DFT results

With DFT-PBEsol, we obtain for NaLaAg10 (P6/mmm) a density of 8.531 g/cm³, a mean distance to the nearest neighbour of 2.839 Å, a lattice constant a of 5.511 Å, a lattice constant c of 9.182 Å and a mean distance from the Ag site to its first shell of neighbours of 2.780 Å. With DFT-PBE, we obtain for V2Ru3Sb4 (P6_3/mmc, hexagonal) a calculated gap between filled and empty bands at the mesh's k-points, which can be wider than the band gap (0 if under 0.1 eV) of 0.00 eV. With DFT-PBEsol, we obtain for Au2Pb (Fd-3m) a lattice constant a of 7.951 Å, a density of 15.89 g/cm³, a mean distance to the nearest neighbour of 2.973 Å, a shortest distance from Au to its first shell of neighbours of 2.811 Å and a longest distance from Au to its first shell of neighbours of 2.811 Å. In experiments on it, a = 7.91 Å (C15 (Cu2Mg type)). Calculations on InCuO (Pma2, orthorhombic) with rVV10 yield a lattice constant a of 6.593 Å, a lattice constant b of 3.839 Å, a lattice constant c of 8.705 Å, a density of 5.860 g/cm³ and a mean distance to the nearest neighbour of 1.994 Å. Calculations on Ga3Ge (C2/m) with DFT-PBEsol yield a volume of 18.2 Å³ per atom. Calculations on a sheet of WZrS4 (+0.5% uniaxial strain in its plane, at right angles to a shortest lattice vector) with DFT-PBE yield a calculated band gap of 0.00 eV. Calculations on In2GaScSb4 (P3m1) with MACE-MPA-0+D3(BJ) (machine-learned potential) yield a shear modulus (Hill average) of 10.26 GPa, a Young's modulus (Hill average) of 28.62 GPa, an elastic constant C11 of 61.72 GPa, an elastic constant C12 of 34.39 GPa, an elastic constant C13 of 34.24 GPa and an elastic constant C33 of 84.61 GPa. With Tersoff (force field), we obtain for Ge3Si5 (Pmm2, orthorhombic) (+1% equibiaxial strain in (001)) an energy relative to the unstrained cell of 1.916 meV/atom and a mean in-plane stress, positive in tension of 1.453 GPa. Calculations on MgZn5O6 (Cm, monoclinic) with DFT-PBE yield a mean electron mass of 0.18 electron masses. Calculations on Fe2As (P4/nmm, tetragonal) with PET-OMat-S (machine-learned potential) yield an energy of formation of -0.07 eV per atom. With DFT (LDA), we obtain for AgNO2 (Imm2) (+2.4% uniaxial strain along [100]) a volume of 12.3 Å³ per atom. When unstrained AgNO2 (Imm2) is measured, the volume is 14.10 Å³/atom (diffraction). With DFT (r2SCAN), we obtain for Hf5Al2C3 (R-3m, rhombohedral) a density of states within about 0.2 eV of the Fermi level of 0.238 states/eV per atom. With DFT (r2SCAN), we obtain for TiVP2 (Imm2, orthorhombic) (biaxially strained by +2.4% in the (010) plane, cell otherwise fixed) a density of states within about 0.2 eV of the Fermi level of 0.520 states/eV per atom, a mean Fermi velocity of 2.060 10⁵ m/s, a spin polarisation near the Fermi level of -33.83 %, a largest spin moment on one atom of 0.732 μB, an energy relative to the unstrained cell of 16.07 meV/atom and a mean in-plane stress, positive in tension of 7.362 GPa. With PBE+D3, we obtain for InAlSb2 (R3m, rhombohedral) (shear strain of +4.5% between the [11-20] and [0001] directions) a calculated smallest direct gap of 0.244 eV. With DFT-PBEsol, we obtain for Pt (Fm-3m, cubic) a bulk modulus of 290 GPa. In the lab, it shows a bulk modulus of 278 GPa (compressibility). With DFT (LDA), we obtain for a 2D sheet of BiSbS3 (remark: doubtful) an electron affinity of 5.26 eV. Calculations on a 2D sheet of SnGeHf2O6 (biaxially strained in plane by +1.5%) with DFT-PBEsol (remark: doubtful: two programs disagree under PBEsol) yield an energy relative to the unstrained cell of 4.469 meV/atom. With DFT (LDA), we obtain for LaPd2Ge2 (I4/mmm, tetragonal) a density of states within about 0.2 eV of the Fermi level of 0.553 states/eV per atom. With rSCAN, we obtain for Sr2FeNiO6 (P4/mmm, tetragonal) (shear strain of +3.38% between the [001] and [100] directions) (remark: doubtful) a net moment of 0.44 μB per atom. When unstrained SrFe0.5Ni0.5O3 (alloy, Pm-3m) is measured, the saturation moment per atom is 0.36 μB (5 K, SQUID magnetometry). Calculations on VRu2NiSi4 (Pm, monoclinic) (using the HfRu2NiSi4 cell parameters) with WC yield a net moment of 0.14 μB per atom. Calculations on TiSnTe4 (P2/m, monoclinic) (pressurized to 4 GPa) with PBE+D3(BJ) yield a density of states within about 0.2 eV of the Fermi level of 0.525 states/eV per atom. Calculations on α-AuO2F6 (-3% strain applied along the [100] axis) with r²SCAN+D3(BJ) yield an energy relative to the unstrained cell of 1.728 meV/atom and a uniaxial stress, positive in tension of -1.003 GPa. Calculations on a 2D sheet of InTe (uniaxial ΔL/L0 = +0.5% along the in-plane direction orthogonal to a shortest lattice vector) with DFT-PBE yield a calculated smallest direct gap of 1.365 eV. With DFT (r2SCAN), we obtain for AgCoO2 (R-3m, rhombohedral) a volume of 10.4 Å³ per atom. Calculations on Zr2Pt2SSe7 (P3m1, trigonal) with optB86b-vdW (remark: doubtful: it includes the strain energy of another functional's geometry) yield an energy of formation of -0.91 eV per atom. Calculations on InAlN2 (Pmc2_1, orthorhombic) (+1.6% equibiaxial strain in (001)) with HSE06@PBE yield a calculated smallest direct gap of 2.260 eV. In the lab, Al0.5In0.5N (alloy, wurtzite, P63mc) shows an optical gap of 2.56 eV (film, sputtered on sapphire, degenerate n-type 10^20-10^21 cm-3, Burstein-Moss shifted). With SevenNet-0 (machine-learned potential), we obtain for InGaN2 (P3m1, trigonal) a volume of 13.9 Å³ per atom. Calculations on Si2CGe (Pmm2, orthorhombic) (shear strain of +6.75% between the [100] and [001] directions) with GFN1-xTB (tight binding) yield a density of states within about 0.2 eV of the Fermi level of 0.100 states/eV per atom, an energy relative to the unstrained cell of 15.71 meV/atom and a shear stress of 4.459 GPa. Calculations on Mg2GeSiO6 (R3, rhombohedral) (-1.2% equibiaxial strain in (0001)) with DFT-PBEsol yield a mean electron mass of 0.41 electron masses. Calculations on SrCa2F6 (I4/mmm) (+2% biaxial strain in the (001) plane, other dimensions held) with DFT-PBE yield a static permittivity of 10.4. Calculations on Bi2FeAlO6 (P4/mmm) (at 12 GPa) with revPBE (remark: doubtful) yield a net moment of 0.24 μB per atom. With DFT (r2SCAN), we obtain for CaWO3 (Pm-3m, cubic) a bulk modulus of 216 GPa.